[r²SCAN] Mg5Ta3N8 (R-3m, rhombohedral): incompressibility = 212 GPa
[r²SCAN] Ta11PdSi24 (C2, monoclinic): incompressibility = 191 GPa
[r²SCAN] Zr3N2 (R-3c, rhombohedral): incompressibility = 206 GPa
[r²SCAN] B2 FeCo: incompressibility = 201 GPa [experiment: bulk modulus = 188 GPa (300 K)]
[r²SCAN] Y2IrAl8 (P4/mmm, tetragonal): incompressibility = 96 GPa
[r²SCAN+D4] HgGa2Se3 (P21/m): incompressibility = 13 GPa
[r²SCAN+rVV10] tricalcium aluminate (R3, rhombohedral): incompressibility = 99 GPa
[r²SCAN+U] Er8Mn3Mo5O28 (C2, monoclinic): incompressibility = 177 GPa
[r²SCAN] Hf4PdAg (P4/mmm, tetragonal): incompressibility = 131 GPa
[r²SCAN] NiRu (P4/mmm): incompressibility = 281 GPa
[GGA-PBEsol] ScTi9N9 (P-1, triclinic): incompressibility = 263 GPa
[r²SCAN+rVV10] Rb2HgSnSe4 (I-42m): incompressibility = 24 GPa
[r²SCAN] Li3BaGe2 (C2/m, monoclinic): incompressibility = 32 GPa
[r²SCAN] ScMn6GaSn5 (P-6m2): incompressibility = 68 GPa
[r²SCAN+U] Sr15Cu8MgIr8O48 (P1, triclinic): incompressibility = 131 GPa
[r²SCAN] BaSnS2 (P2_1/c, monoclinic): incompressibility = 30 GPa